Simulation summary

## Li2MgSnSe4 (lithium magnesium tin selenide) in Pc, #7
GGA-PBEsol results
electron effective mass m*: 0.29 m_0

## Au3Sn2 intermetallic in Fdd2, #43, (010) facet, 7.0 Å thin film
GGA-PBEsol results
remark: doubtful
density of states N(E) averaged over approximately E_F ± 0.2 eV: 0.453 states/eV per atom

## Ru4Co intermetallic, thin film exposing the (0001) face, roughly 11 Å in thickness, a {111} face of the cubic parent, outermost ruthenium substituted with iron
PBEsol+SOC results
work function φ: 4.68 eV

## MgPtPdAg intermetallic in Pmmm, #47, neutral point defect V_Ag, 32 atoms per supercell, pure elements as reference
GGA-PBEsol results
energy of formation: 1.57 eV

## LaYPd2 intermetallic in P4/mmm, #123
vdW-DF2 results
density of states N(E) averaged over approximately E_F ± 0.4 eV: 0.839 states/eV per atom

## Sn3S4Se2 in R3, #146, 2D slab, thickness of 2 layers
r2SCAN+D3(BJ) results
remark: doubtful
conduction band minimum below the vacuum level: 5.04 eV

## Ta2PdS6 (tantalum palladium sulfide) in C2/m, #12
TM results
calculated energy gap: 0.00 eV
experimental value: Ta2PdS6 (C2/m): band gap 0.82 eV (nanostructure, 3 layers)

## KCNSe in Pbcm, (010) surface, 6.7 Å film
GGA-PBEsol results
conduction band minimum below the vacuum level: 1.95 eV

## MgSc5Ni4 intermetallic in P4/mmm, #123
r²SCAN results
density of states N(E) averaged over approximately E_F ± 0.2 eV: 0.693 states/eV per atom

## CaPb2Te3 (calcium lead telluride) in Immm, #71, (010) facet, 12.8 Å thin film
GGA-PBEsol results
ionization potential (IP): 4.52 eV

## HfTiSnS6 in Cm, sheet, 1 layer
r²SCAN results
electron effective mass m*: 0.59 m_0

## PtB (platinum boride) in P-3m1, #164, (10-10) facet, 15.9 Å thin film
LDA results
density of states N(E) averaged over approximately E_F ± 0.2 eV: 0.197 states/eV per atom